crystal	symmetry	case	theory	remark	result	experimental value
F-Si(100) surface (2×1, 1 F on each dimer atom)	-	etch step (*Ge)2(*GeF)SiF + HF(g) → (*Ge)(*GeF)SiF2 + *GeH (HF breaking the Si-Ge back bond; Ge in place of three of the site's Si neighbours), simulation box with 1.18 nm² in-plane area	RPBE//r2SCAN+rVV10	not checked against measurements	reactant adsorption energy (negative if bound) 0.00 eV; reaction energy ΔE_r (product relative to isolated reactants) -0.19 eV	-
(100) face of cubic TaN carrying 15.6 adsorbed oxygen atoms per nm², with no adsorbates beforehand	-	periodic surface cell, 0.77 nm² in area	RPBE//r2SCAN+rVV10	a rebuilt layer, which a real surface needn't reach; r2SCAN+rVV10's magnetism here may be an artefact; the slab may be too thin; the starting surface has a lower form	electron work function 5.64 eV; ΔΦ relative to the unmodified surface 2.70 eV	-
4H-CSi	-	nearest-neighbor As_Si–V_Si pair, 4H polytype, charge -1, spin 1, on the quasi-cubic site of Si and the quasi-cubic site of Si, about C1 symmetry, nucleus: Si with 4 C at 1.83 to 1.90 Å, 4.92 Å from the atom with the most spin	PBEsol on HSE06 geometries	the isotropic part lacks core polarization	isotropic HFCC of ²⁹Si 12.1 MHz; silicon-29 dipolar hyperfine coupling constant (A∥ − A_iso)/2 0.07 MHz	-
bare anatase TiO2(001)	-	etch step F2(g) → F (on 1 O and 2 Ti) + F (on 1 Ti) (F2 breaking its F-F bond), 1.28 nm² cell	RPBE//r2SCAN+rVV10	not checked against measurements	ΔE from the separated reactants to the product -2.69 eV	-
monoclinic β polymorph of Ga2O3 (C2/m) with Ga-site Sn doping (site fraction 4.17%, dopant density 1.6×10²¹/cm³)	-	periodically repeated neutral dopants, site with 6 O neighbors and point symmetry m, r2SCAN lattice constants of the pristine host, no SOC	TASK on r2SCAN geometries	not checked against measurements	free electrons per dopant 1	-
amorphous InGaZnO4 (cooled at 3 K/ps)	-	Ga atom (bonded to 4 O; 3.92 Å from the defect) at an O vacancy holding one H (charge +1; as H on metal; the missing O was bonded to 2 In and 1 Zn; nearest metals Zn at 1.8 Å, In at 2.1 Å, In at 2.1 Å, Ga at 3.3 Å and Zn at 3.5 Å)	HSE06 on r2SCAN geometries	such values missed their lab check; a learned potential made the glass	C_Q(⁷¹Ga) -14.1 MHz	-
bare CoSi2(111) slab whose topmost trilayer is Si–Co–Si	-	C atom (in C6H18N3Si; bonded to 3 H and N; one of 6 alike) of reacted SiH(NMe2)3 (split into C6H18N3Si (on Co and Si) and H (on Co)), θ = 0.91 nm⁻²	r2SCAN on r2SCAN+rVV10 geometries	other products may be lower	ground-state Bader charge of C 0.32 e; final-state Bader charge of C, including the core-hole charge -0.82 e; change in adsorbate Bader electron population from the ground state to the core-hole state (overestimates electron transfer) 0.49; range of initial-state C 1s core-level shifts among like atoms (max − min) 0.55 eV	-
bixbyite In2O3	Ia-3	nearest-neighbor Mg_In–Si_In pair, charge 0, on the In site with 6 O at 2.13 to 2.23 Å, atom: Si with 4 O at 1.66 to 1.70 Å, part of the defect	HSE06 ΔSCF on r2SCAN geometries	such values missed their lab check; the frozen core may make Si's shifts 10 to 20% too large	Si 2p BE shift referenced to the silicon-on-indium defect with charge +1 -0.87 eV	-
the fcc Ir(111) / 7 atomic planes of N-terminated WC-type TaN(0001) / fcc Ir(111) junction	-	listed from the bottom up, matched at 16:13:16 surface cells, strained by up to 1.8%, each crystal's close-packed rows turned from the last one's by 14° then 14°, the two leads twinned	DFT-r2SCAN	this method missed its lab check; an idealized interface	work of adhesion W_ad of the interface between TaN and the top Ir layer 2.23 J m-2	-
Ir	Fm-3m	Li_Ir at the unstable stacking fault along the 1/6[11-2] slip path on (111)	DFT-r2SCAN	not checked against measurements	segregation energy at the site closest to the fault plane (negative = bound) -0.114 eV; change in fault energy per 1% of sites, estimated for a dilute random solid solution -5.8 mJ/m²	-
a-In–Ga–Zn–O with cation ratio In:Ga:Zn = 1:3:2	-	Zn atom (bonded to 4 O at 1.92 to 2.07 Å), sample 7, generated by quenching, no defect introduced	r2SCAN with semicore states	such values missed their lab check; a learned potential made the glass	⁶⁷Zn C_Q 23.2 MHz	-
the gas-phase dissociative electron attachment e⁻ + RhCl(PF3)2 → Rh(PF3)2 + Cl⁻	-	-	B2GP-PLYP-D3(BJ)//ωB97X-D3(BJ)	not checked against measurements	0 K thermochemical threshold energy 0.19 eV	-
freestanding (110)-oriented monoclinic Hf0.5Zr0.5O2 (P21/c) thin film with a thickness of 8 cation layers	-	Hf and Zr ordered in alternating planes, 2 × (O → 2 F) per face per 38 Å² surface cell	r2SCAN+rVV10	not checked against measurements	⟨M–O⟩ bond length of 3-coordinated O at the higher-vacuum-level termination 2.08 Å; avg. O Bader charge (bound to 3 cations, higher-E_vac face) -1.30 e	-
Mg2Ni3Si	R-3m	-	RPBE	-	a-axis length 5.0534 Å; unit-cell parameter c 11.1571 Å	a = 5.004, c = 11.089 Å
Ni/Ag(111) (single adatom)	-	-	r2SCAN+rVV10	this method missed its lab check on metal adatoms	adsorption energy relative to the free atom (negative = bound) -2.611 eV	-
dissociative electron ionisation of an isolated SeO2F2 molecule into SeOF2⁺, atomic oxygen and 2 outgoing electrons	-	-	r2SCAN-D4//ωB97X-D3(BJ)	not checked against measurements	0 K thermochemical threshold energy 14.01 eV	-
amorphous Si3N4 with 4.3 NH2 and 4.3 NH per nm²	-	reaction [C5H7O2]* + Ru(PhEt)(Et-chd) → [C5H7O2]Ru(PhEt)* + Et-chd (Ru(PhEt)(Et-chd) = (1-ethyl-1,4-cyclohexadiene)(ethylbenzene)ruthenium) at a full inhibitor layer of acetylacetone (enol) (bound by Hacac + NH2* → C5H7O2* + NH3; 3.4 per nm²), less one molecule per cell,, 1.16 nm² cell	optB88-vdW//r2SCAN+rVV10	not checked against measurements; its edge-sharing tetrahedra may be unusually reactive; one patch of a glass that a learned potential made; the slab has a lower form	reaction energy between isolated reactants and isolated products 2.02 eV	-
the transition state for diffusion of H into the Ni/Si-terminated NiSi(111) surface	-	axes b < a < c, 1.3 H atoms/nm², between its most stable site up to 2.15 Å deep and that 2.15 to 4.3 Å deep	rev-vdW-DF2	-	max. host atom displacement 0.20 Å; host-lattice distortion energy E_dist 0.33 eV	-
Mg_Ga+H near the a-SiO2/a-InGaZnO4 interface (model 2)	-	in the amorphous InGaZnO4, 3.9 Å away from interface 1	DFT-HSE06	one site in one model	spin-only total magnetic moment of the supercell, charge state +2 0.00 μ_B	-
the gas-phase dissociative ionization e⁻ + GeHFCl → GeHF⁺ + Cl + 2 e⁻	-	-	B2GP-PLYP-D3(BJ)//ωB97X-D3(BJ)	not checked against measurements	0 K thermochemical threshold energy 12.24 eV	-
YAG (Al5O12Y3)	Ia-3d	C_i	G₀W₀@r2SCAN + r2SCAN relaxation energies	a lower state may be missing; the host's gap may be too narrow; not converged with the cell's size; not checked against measurements	E(2+/1+) - E_VBM 4.11 eV; E(1-/2-) - E_VBM 5.36 eV	-
amorphous SiO2 film surface with an areal OH density of 4.1/nm²	-	tetrakis(dimethylamido)hafnium adsorbed on a full inhibitor layer of methanesulfonic acid (bound by MeSO3H + OH* → CH3SO3* + H2O; 3.4 per nm²), less one molecule per cell,, 1.45 nm² of surface per supercell	r2SCAN+rVV10	not checked against measurements; one patch of a glass that a learned potential made; the slab has a lower form	molecular adsorption energy (negative if bound) -0.84 eV	-
CO elimination from gaseous Co(SiH3)(CO)⁺ yielding Co(SiH3)⁺	-	-	ωB97M-V//ωB97X-D3(BJ)	not checked against measurements; spin-contaminated	ΔE_diss(0 K) 1.32 eV	-
interstitial O at the coincidence interface of Al-terminated θ-CuAl2(001) with two sheets of graphene	-	interfacial area of 1.08 nm² per solute, 3:20 surface-cell matching, rotated 15°, strains of 3.5% and -0.4% applied to the graphene	rev-vdW-DF2	the same calculation in r2SCAN missed its lab check; an idealized interface, with no sites tried inside the graphene	Rice-Wang change in work of separation per solute atom, solute on the CuAl2 fracture surface (negative if embrittling) -0.07 eV	-